Computed values

formula	space group	case	observed	method	remark	computed E$_{g}$ [eV]
trigonal ZrTiTe$_{4}$	P$\bar{3}$m1	-	-	r2SCAN+D4	-	0.00
tetragonal LiMnSb	P4/nmm	-	-	hybrid DFT (HSE06)	-	1.01
cubic PtO$_{2}$	Fd$\bar{3}$m	-	PtO2 (P-3m1): band gap = 1.8 eV (nanostructure, quoted from Jin et al.)	hybrid DFT (HSE06)	-	3.51
hexagonal LiCaBO$_{3}$	P6$_{3}$/m	-	-	DFT (r2SCAN)	-	4.82
monoclinic AgNbSiO$_{5}$	Cc	-	-	DFT (r2SCAN)	-	2.67
orthorhombic IrSbS	Pca2$_{1}$	-	-	hybrid DFT (HSE06)	-	1.76
TiSnOF4	P4	-	-	hybrid DFT (HSE06)	-	4.63
TlNbOF4	P21/c	-	-	r2SCAN+rVV10	-	4.10
geikielite (MgTiO$_{3}$)	-	-	band gap = 3.7 eV (geikielite)	hybrid DFT (HSE06)	-	5.31
triclinic Rb$_{2}$Se$_{2}$O$_{5}$	P1	-	-	GW (G0W0 from r2SCAN)	-	6.51
trigonal LaGeAsO$_{6}$	P312	-	-	hybrid DFT (HSE06)	-	5.84
tetragonal Ti$_{2}$CuAl	P4/mmm	-	-	hybrid DFT (HSE06)	-	0.00
olivine-type CaMgGeO$_{4}$	-	-	-	hybrid DFT (HSE06)	-	5.59
Rb2CaNiH6	Fm-3m	-	-	DFT (r2SCAN)	-	1.63
tetragonal TbOBr	P4/nmm	-	-	hybrid DFT (HSE06)	4f levels left out	5.58
hexagonal La$_{3}$AgSiS$_{7}$	P6$_{3}$	-	-	DD-r2SCANH with spin-orbit coupling	-	3.11
SrSnN2	R-3m	-	-	hybrid DFT (HSE06)	-	2.16
Tl3NbS4	I-43m	-	band gap = 2.58 eV	G0W0 with spin-orbit coupling	-	3.03
tetragonal BaZn$_{7}$S$_{8}$	P$\bar{4}$m2	-	-	hybrid DFT (HSE06)	-	2.55
orthorhombic Ta$_{2}$NbN$_{5}$	Cmcm	start: r²SCAN	-	GW (G0W0 from r2SCAN)	-	1.86
tetragonal KNaO	P4/nmm	-	-	GW (G0W0 from r2SCAN)	-	4.80
rhombohedral Mg$_{3}$GaN$_{3}$	R3m	-	-	hybrid DFT (HSE06)	-	2.44
trigonal Ca$_{2}$LaP$_{2}$	P$\bar{3}$m1	-	-	optB86b-vdW	-	0.00
rhombohedral NaHfS$_{2}$	R$\bar{3}$m	-	-	DFT (r2SCAN)	-	0.00
cubic ThRuTe	F$\bar{4}$3m	-	-	hybrid DFT (HSE06)	-	0.73
rhombohedral NaZn$_{4}$P$_{3}$	R$\bar{3}$m	-	-	hybrid DFT (HSE06)	-	1.17
hexagonal Fe$_{3}$Si	P6$_{3}$/mmc	-	Fe3Si (Fm-3m): band gap = 0 eV (metallic, no gap)	DFT (r2SCAN)	-	0.00
monoclinic NaSn$_{2}$SbS$_{4}$	Cm	-	-	hybrid DFT (HSE06)	-	0.50
CdSb7As	Cm	no spin	-	r2SCAN+rVV10	-	0.00
MgBe2Br6	Pmm2	-	-	hybrid DFT (HSE06)	-	5.20
rhombohedral PbSb$_{2}$Se$_{2}$S$_{2}$	R$\bar{3}$m	-	-	r2SCAN+rVV10	-	0.25
CuSiPS	R3m	-	-	DFT (r2SCAN)	-	0.35